Calculated properties

PET-OMat-S (machine-learned potential) run on ordered PdSi0.25Ge0.75 in Pm finished: K0 = 127 GPa
LDA run on zinc-blende InSb, -1.6% uniaxial strain along [111] finished: E_strained − E_unstrained = 1.808 meV per atom, tension-positive uniaxial stress = -1.111 GPa
WC run on BaSrPb2O6 in Imm2, +1.5% shear strain between [100] and [010] finished: hole eff. mass (directional harmonic avg.) = 2.147 m_0, E_strained − E_unstrained = 0.287 meV per atom, τ = 0.393 GPa
GGA-PBE run on Fe2Co2N in P4/mmm, +1.6% biaxial strain in the (001) plane finished: cell length a = 3.847 Å, unit-cell parameter c = 3.648 Å, density = 7.492 g/cm³, mean NN distance = 2.029 Å, shortest N–X distance (X in the first shell) = 1.824 Å, maximum first-shell bond length around nitrogen = 1.923 Å
GW (G0W0@PBE) run on ZrTiO4 in Pc, -3.6% biaxial strain in the (010) plane finished: computed Eg (direct) = 4.434 eV [expt.: unstrained ZrTiO4 (alloy, Pbcn): band gap 3.65 eV (diffuse reflectance at room temperature)]
GGA-PBE run on LiY4Cr3Sn4 in P63mc finished: net magnetization = 1.04 Bohr magnetons per atom
LDA run on MgPbSe2 in P3m1 (remark: doubtful: the cell is unstable against strain in DFT) finished: elastic constant C11 = 47.85 GPa, elastic constant C12 = 29.59 GPa, elastic constant C13 = 31.78 GPa, elastic constant C33 = 67.61 GPa, elastic constant C44 = -30.79 GPa
GGA-PBEsol run on Ag2In2IClBr2 in P4mm finished: conduction-band effective mass = 0.48 m_0